{"formula": "C34H44", "sg": "P-1", "case": "at 1.5 GPa", "xc": "HSE06+D3", "calculated band gap [eV]": 2.11}
{"formula": "NiCoPd2Sb8", "sg": "P-1", "case": "+1.5% biaxial strain in the (001) plane, other dimensions held", "xc": "HSE", "calculated band gap [eV]": 0.00}
{"formula": "AlGaSe2Te", "sg": "R3m", "xc": "HSE06+D3(BJ)", "calculated band gap [eV]": 0.78}
{"formula": "LaZnAl2Ga", "sg": "I4mm", "case": "on the lattice of LaZnAl2Si", "xc": "HSE", "calculated band gap [eV]": 0.00}
{"formula": "filled β-cristobalite-type CsTaN2", "sg": "Fd-3m", "xc": "TASK", "calculated band gap [eV]": 2.89, "measured": "band gap 2.2 eV (powder, diffuse reflectance)"}
{"formula": "VInMg2O6", "sg": "R3", "xc": "evGW0@r2SCAN", "calculated band gap [eV]": 4.05}
{"formula": "Sn2NiSrGe", "sg": "I4mm", "xc": "HSE", "calculated band gap [eV]": 0.00}
{"formula": "C22H19NOSe", "sg": "P1", "case": "at 3 GPa", "xc": "HSE06+D3(BJ)", "calculated band gap [eV]": 2.91}
{"formula": "CuIr7", "sg": "Fm-3m", "case": "-3% biaxial strain in the (001) plane", "xc": "GGA-PBEsol", "calculated band gap [eV]": 0.00}
{"formula": "Co4VHf3", "sg": "P4/mmm", "case": "+2% biaxial strain in the (001) plane", "xc": "HISS", "calculated band gap [eV]": 0.00}
{"formula": "Ga2SiO", "sg": "I-42d", "xc": "BEEF-vdW", "calculated band gap [eV]": 0.00}
{"formula": "Rh2Sr2GeSi", "sg": "P4mm", "case": "-3% biaxial strain in the (001) plane", "xc": "r²SCAN", "calculated band gap [eV]": 0.00}
{"formula": "CH4N2S", "sg": "P2_12_12", "case": "at 0.5 GPa", "xc": "AK13", "calculated band gap [eV]": 3.78}
{"formula": "MoOs3", "sg": "Pmmn", "case": "on the lattice of CrOs3", "xc": "HSE", "calculated band gap [eV]": 0.00}
{"formula": "Ni2Pd3PtSi3", "sg": "Amm2", "case": "-0.75% biaxial strain in the (001) plane", "xc": "GGA-PBEsol", "calculated band gap [eV]": 0.00}
{"formula": "In5As2P2Sb", "sg": "P1", "case": "P1 order with 67% unlike pairs", "xc": "HSE", "calculated band gap [eV]": 0.75}
{"formula": "Hg2Zn2STe3", "sg": "P3m1", "xc": "HSE", "calculated band gap [eV]": 0.31}
{"formula": "ZnMg3Ba4", "sg": "P4/mmm", "case": "+1.2% biaxial strain in the (001) plane", "xc": "r²SCAN", "calculated band gap [eV]": 0.00}
{"formula": "Ni4PtFeMn4", "sg": "P4mm", "case": "+1.6% biaxial strain in the (001) plane", "xc": "HSE", "calculated band gap [eV]": 0.00}
{"formula": "B19 PtNb", "case": "+1.2% shear strain between [010] and [001]", "xc": "r²SCAN", "calculated band gap [eV]": 0.00, "measured": "unstrained PtNb (phase not stated): band gap 0 eV (a metal, no gap)"}
{"formula": "Ru5W2", "sg": "R-3m", "case": "-1.2% biaxial strain in the (0001) plane", "xc": "r²SCAN", "calculated band gap [eV]": 0.00}
{"formula": "GaNa3I4", "sg": "I4/mmm", "case": "-1.5% uniaxial strain along [110]", "xc": "TASK", "calculated band gap [eV]": 3.08}
{"formula": "Sn3HfS6Te2", "sg": "P3m1", "xc": "HSE06+D3(BJ)", "calculated band gap [eV]": 0.00}
{"formula": "ScMg2O4", "sg": "I4/mmm", "xc": "optPBE-vdW", "calculated band gap [eV]": 0.00}